| crystal | space group | system | method | remark | result | experimental value |
|---|---|---|---|---|---|---|
| trigonal MoPd2Ti3 | #164 | - | EAM (force field) | - | volume 17 Å³ per atom | - |
| Y6Ga2O | Fm-3m | - | PBEsol | - | lowest optical phonon at the zone centre (negative if imaginary) 21.01 cm⁻¹ | - |
| orthorhombic Bi2N2OSTh4 | #21 | - | PBEsol | - | volume 23 Å³ per atom | - |
| monoclinic FNS3 | #7 | - | r2SCANh | - | theoretical smallest direct gap 3.054 eV | - |
| tetragonal CrNb8 | #139 | - | GFN1-xTB (tight binding) | - | elastic constant C44 52.53 GPa; Poisson's ratio (Hill average) 0.330; longitudinal speed of sound in a polycrystal 4.446 km/s; transverse speed of sound in a polycrystal 2.237 km/s; elastic Debye temperature 285.1 K | - |
| monoclinic Ga3S4SbTe2 | #8 | - | HSE06 | - | mean electron effective mass 0.89 electron masses | - |
| cubic H6NaRuSc | #216 | - | PBEsol | - | volume 8 Å³ per atom | - |
| rhombohedral HfLa2MgO6 | #148 | - | SevenNet-l3i5 (machine-learned potential) | - | volume 13 Å³ per atom | - |
| triclinic C31H16Br2N9 | #2 | at 1.5 GPa | HSE06+D3(BJ) | doubtful: the cell isn't fully relaxed | volume 11 Å³ per atom | C31H16Br2N9 (P-1) at ambient pressure: volume 12.22 Å³/atom (293 K, diffraction) |
| triclinic B4Mo3V | #2 | - | PET-OMAD-S (machine-learned potential) | - | shear modulus (Hill average) 164.6 GPa; Young's modulus (Hill average) 412.9 GPa; highest zone-centre vibration of the computed cell 733.0 cm⁻¹; energy relative to the Pm order 4.226 meV/atom; Poisson's ratio (Hill average) 0.254; longitudinal speed of sound in a polycrystal 7.889 km/s | - |
| rock-salt InSe | Fm-3m | - | RPA@r2SCAN | - | formation energy -0.5 eV per atom | InSe (phase not stated): formation enthalpy -118 kJ/mol (298.15 K) |
| UNi4Al | F-43m | +3% biaxial strain in the (001) plane | r2SCAN+rVV10 | - | energy relative to the unstrained cell 15.24 meV/atom; mean in-plane stress, positive in tension 5.925 GPa | - |
| tetragonal AuBa2P3Pd4 | #115 | - | HSE06 | - | volume 20 Å³ per atom | - |
| Ta3WB3 | R3m | at 12 GPa | optB88-vdW | - | density of states within about 0.2 eV of the Fermi level 0.417 states/eV per atom | - |
| rhombohedral Sb3ScSe6 | #166 | -0.5% biaxial strain in the (0001) plane | r2SCAN+rVV10 | - | strain normal to the (0001) plane 0.430 % | - |
| monoclinic AsCa3Hg2P3 | #8 | - | WC | - | density of states within about 0.2 eV of the Fermi level 0.093 states/eV per atom | - |
| orthorhombic MoPt3 | #59 | - | LDA | - | density of states within about 0.2 eV of the Fermi level 0.727 states/eV per atom | - |
| monoclinic S4Se2TiZr2 | #8 | - | PET-MAD-S 1.6+D3(BJ) (machine-learned potential) | - | formation energy -1.7 eV per atom | - |
| orthorhombic Ba2HfOS3 | #71 | - | HSE06 | - | formation energy -2.5 eV per atom | - |
| tetragonal ordered ZnS0.5Te0.5 | #122 | - | r²SCAN | - | mean electron effective mass 0.14 electron masses | - |
| orthorhombic CoIr2W | #38 | - | HSE06 | - | density of states within about 0.2 eV of the Fermi level 0.276 states/eV per atom; spin polarisation near the Fermi level 31.35 %; largest spin moment on one atom 2.014 μB | - |
| chalcopyrite CdGeAs2 | I-42d | -3.6% biaxial strain in the (100) plane, other dimensions held | r²SCAN | - | theoretical smallest direct gap 0.467 eV | unstrained CdGeAs2 (chalcopyrite, I-42d): band gap 0.53 eV (298 K) |
| tetragonal Ca3GeO5 | #140 | - | PBEsol | - | theoretical band gap 2.7 eV | - |
| B2PSb | I-42d | - | r²SCAN | - | volume 15 Å³ per atom | - |
| orthorhombic Fe3MnNi3Pt | #44 | +1% biaxial strain in the (001) plane, other dimensions held | r²SCAN | - | mean distance to the nearest neighbour 2.542 Å; shortest distance from Fe to its first shell of neighbours 2.514 Å; longest distance from Fe to its first shell of neighbours 2.655 Å | - |
| rhombohedral Ag4As2Cd | #166 | - | PBEsol | - | volume 18 Å³ per atom | - |
| tetragonal Fe4Pd3Pt | #123 | - | EAM (force field) | - | lowest optical phonon at the zone centre (negative if imaginary) 56.15 cm⁻¹ | - |
| orthorhombic Al2SSe2 | #71 | - | r²SCAN | - | formation energy -0.9 eV per atom | - |
| VFeCoNi | Pmmm | on the lattice of VFeCoAg | r²SCAN | doubtful: it relaxed to a cell whose proportions differ from the given one's by over 8% | density of states within about 0.2 eV of the Fermi level 0.586 states/eV per atom; mean Fermi velocity 2.987 10⁵ m/s; spin polarisation near the Fermi level -80.63 %; largest spin moment on one atom 2.898 μB; orbital moment of the most magnetic element 0.057 μB | - |
| orthorhombic CoHfMnPt | #47 | on the lattice of VMnCoPt | GAM | doubtful | magnetocrystalline anisotropy (positive for an easy axis) -0.198 meV/atom; magnetocrystalline anisotropy per volume (positive for an easy axis) -2.621 MJ/m³; orbital moment of the most magnetic element -0.004 μB | - |
| tetragonal Ge3Hg4Sr | #123 | - | optB88-vdW | - | volume 25 Å³ per atom | - |
| orthorhombic thallium lead iodide | #63 | - | LDA | - | theoretical smallest direct gap 1.946 eV | band gap 2.23 eV (powder, 295 K, diffuse reflectance) |